Simulation summary

Ta₄AlSn in I422, tetragonal / PET-OMAD-S (machine-learned potential) / lowest ω_opt(Γ) (< 0 if imaginary) 72.23 cm^-1
gallium sesquisulfide in R3̄m, rhombohedral, at a pressure of 4.5 GPa / r²SCAN+D3(BJ) / lattice parameter a 3.477 Å / unit-cell edge length c 24.81 Å / mass density 4.519 g/cm³ / average nearest-neighbour interatomic distance 2.366 Å / shortest center-to-vertex distance in the Ga coordination polyhedron 2.306 Å / distance from Ga to its farthest first-shell neighbor 2.306 Å; vs experimental value: Ga2S3 (monoclinic, wurtzite superstructure, Cc) at ambient pressure: density = 3.77 g/cm³
Ba₂CoPtN in P4/mmm, tetragonal, at a pressure of 2 GPa / PBEsol+DMFT / largest paramagnetic-state d-shell local moment at long times 1.545 μ_B / maximum short-time (τ = 0) d-shell moment 1.920 μ_B
Ti₃Ir₃Ge₂Si in P6̄2m, hexagonal / PET-OMat-S (machine-learned potential) (remark: without LO-TO splitting) / highest-frequency Γ mode without LO–TO splitting 423 cm^-1
GeCl3 in R-3, at 1 GPa / PBEsol0 / computed energy band gap 5.57 eV
BaSrCa2Se8 in P422, on the lattice of BaSrCa2Te8 / SCAN / computed energy band gap 1.13 eV
LaIr₂Ga₂ in I4/mmm, tetragonal / GGA-PBEsol / V/N 18.4 A^3/atom
FePd₃Cu in Cmcm, orthorhombic / TM / density of states within about 0.2 eV of the Fermi energy 0.541 states/eV per atom / spin polarization near the Fermi level -45.71 % / largest on-site spin moment 3.251 μ_B
Ir₅Al₇ in P3m1, trigonal / GGA-PBEsol / density of states within about 0.4 eV of the Fermi energy 0.512 states/eV per atom
C11H8BrN3O in P-1, at 1 GPa / HSE06+D3 / lattice parameter a 5.743 Å / length of lattice vector b 7.175 Å / unit-cell edge length c 13.18 Å / mass density 1.907 g/cm³ / average nearest-neighbour interatomic distance 1.177 Å / shortest center-to-vertex distance in the Br coordination polyhedron 1.882 Å; vs experimental value: C11H8BrN3O (P-1): a = 5.84, b = 7.332, c = 13.336 Å (single crystal, 120 K, single-crystal X-ray diffraction, on the paper's own axes)
Bi₅SbS₄Te₅ in P3m1, trigonal, (0001) plane strained biaxially by -1% / HSE06+D3 / computed smallest direct gap 0.580 eV / strain-induced change in total energy 1.689 meV atom⁻¹ / mean in-plane stress (negative in compression) -0.884 GPa
BaSi₇P₁₀ in P1, triclinic, (001) plane strained biaxially by -1.6% / PBE0 / computed energy band gap 1.92 eV